Calculations on a substitutional tellurium impurity at the arsenic site (TeAs) (site 2 of 2) in tetragonal In₂Al₃As₄Sb (space group No. 119) (sublattice concentration 1/12) with r²SCAN+D3(BJ) (remark: doubtful: it includes the strain energy of another functional's geometry) yield an energy of substitution of 1.2 eV.

Calculations on the (100) surface of YGe (space group Pnma) (3.9 Å film) with TM yield a density of states within about 0.2 eV of the Fermi energy of 1.152 states/eV per atom.

With HSE12s, we obtain for the (100) surface of KAu3Sn3 (space group Pmmn) (11.6 Å film) a density of states within about 0.2 eV of the Fermi energy of 0.325 states/eV per atom.

Calculations on CrB-type yttrium monosilicide (space group No. 63) with r2SCAN yield a unit-cell edge length a of 4.282 Å, a b-axis lattice constant of 10.57 Å and a c of 3.840 Å. As measured, it has a = 4.26, b = 10.53, c = 3.83 Å (orthorhombic Cmcm, 300 K, powder XRD, on the paper's own axes).

Calculations on rhombohedral ordered W₀.₆₂₅Mo₀.₃₇₅ (space group No. 155) with optB88-vdW (remark: doubtful) yield a density of states within about 0.2 eV of the Fermi energy of 0.417 states/eV per atom.

Calculations on the (100) facet of monoclinic intermetallic Rh₃Pt₇ (space group No. 12) (slab thickness = 13.7 Å) with HSE06 (remark: doubtful: it includes the strain energy of another functional's geometry) yield a surface formation energy of 2.1 J/m^2.

With LDA, we obtain for neutral interstitial calcium (Caᵢ) in cubic calcium magnesium nitride (Ca₆Mg₂N) (space group No. 225) (36-atom supercell, elemental reference states) (remark: doubtful: it includes the strain energy of another functional's geometry) a ΔEf of 2.1 eV.

Calculations on the (010) surface of Ca2AuGa (space group Amm2) (4.1 Å film) with HISS yield a workfunction of 2.4 eV.